BiAsSTe$_{2}$, 2D slab, same cell size and shape as BiSbSTe$_{2}$
functional: LDA
computed direct gap E$_{g}$,dir: 0.980 eV

4H-silicon carbide, under biaxial strain of +1.5% in the (0001) plane
functional: HSE06@PBE
computed direct gap E$_{g}$,dir: 4.415 eV
experiment: unstrained SiC (3C, F-43m): smallest direct gap 6.0 eV (298 K)

SnCdZn2O4 [Pm]
functional: r2SCAN
computed direct gap E$_{g}$,dir: 1.533 eV

magnesium metatitanate [#99]
functional: HSE06
computed direct gap E$_{g}$,dir: 4.930 eV
experiment: MgTiO3 (geikielite, R-3): band gap 3.7 eV

Pb4SeSTe2 [P2/m]
functional: PBE
computed direct gap E$_{g}$,dir: 0.474 eV

Be4Se3S [P-43m]
functional: GLLB-SC
computed direct gap E$_{g}$,dir: 4.208 eV

rock-salt PbTe [Fm-3m]
functional: PBE
computed direct gap E$_{g}$,dir: 0.684 eV
experiment: smallest direct gap 0.32 eV (rocksalt, 300 K, direct)

SnSi11 [Pmm2]
functional: GW (G0W0 from PBEsol)
remark: doubtful: the step to a band edge, which was taken from another method's bands, may not hold here
computed direct gap E$_{g}$,dir: 0.733 eV

hafnium titanate [#113], +1% uniaxial deformation along [100]
functional: B3LYP
computed direct gap E$_{g}$,dir: 4.204 eV

Rb$_{6}$AuCuO$_{2}$ [#187], under biaxial strain of +1.2% in the (0001) plane
functional: PBE+D4
computed direct gap E$_{g}$,dir: 0.978 eV

ScAl$_{2}$N$_{3}$ [#8], +1.2% uniaxial deformation along [100]
functional: GLLB-SC
computed direct gap E$_{g}$,dir: 5.880 eV

ZnGeCS [#25]
functional: WC
computed direct gap E$_{g}$,dir: 0.788 eV

Al$_{3}$P$_{2}$As [#156], under biaxial strain of -1.2% in the (0001) plane
functional: HSE06@PBE
computed direct gap E$_{g}$,dir: 3.241 eV

ScHO$_{2}$ [#36], under 4 GPa
functional: r2SCAN+rVV10
computed direct gap E$_{g}$,dir: 4.984 eV

CaCdZn$_{2}$O$_{4}$ [#38], under biaxial strain of +1.5% in the (010) plane
functional: GW (G0W0 from PBE)
computed direct gap E$_{g}$,dir: 1.648 eV

Zn$_{8}$S$_{7}$Se [#42]
functional: HSE06
remark: doubtful
computed direct gap E$_{g}$,dir: 1.759 eV

HfZrSn$_{3}$S$_{5}$Se$_{5}$ [#156]
functional: HSE06
computed direct gap E$_{g}$,dir: 1.519 eV

H$_{2}$SeO$_{4}$ [#19], -0.5% uniaxial deformation along [010]
functional: r2SCAN+D3(BJ)
computed direct gap E$_{g}$,dir: 4.294 eV

Mo$_{2}$S$_{2}$SeTe [#156], under biaxial strain of -1% in the (0001) plane
functional: HSE06
computed direct gap E$_{g}$,dir: 1.792 eV

WSSe [P3m1]
functional: GFN1-xTB (tight binding)
computed direct gap E$_{g}$,dir: 0.884 eV
experiment: WSSe (alloy, P63/mmc): optical gap 1.77 eV (1 layer, micro-photoluminescence peak)

HfSnSSe$_{3}$ [#156]
functional: LDA
remark: doubtful: the gap is so narrow that the bands may be crossed or inverted
computed direct gap E$_{g}$,dir: 1.099 eV

Mg$_{2}$Al$_{2}$O$_{5}$ [#2]
functional: r2SCAN
computed direct gap E$_{g}$,dir: 4.012 eV

Se [P3121], -1% biaxial strain in the (0001) plane
functional: HSE06
computed direct gap E$_{g}$,dir: 1.053 eV
experiment: unstrained Se (P3221): smallest direct gap 1.95 eV (at an unstated temperature)

Al$_{7}$P$_{3}$As$_{4}$ [#5]
functional: HSE06@PBE
computed direct gap E$_{g}$,dir: 2.380 eV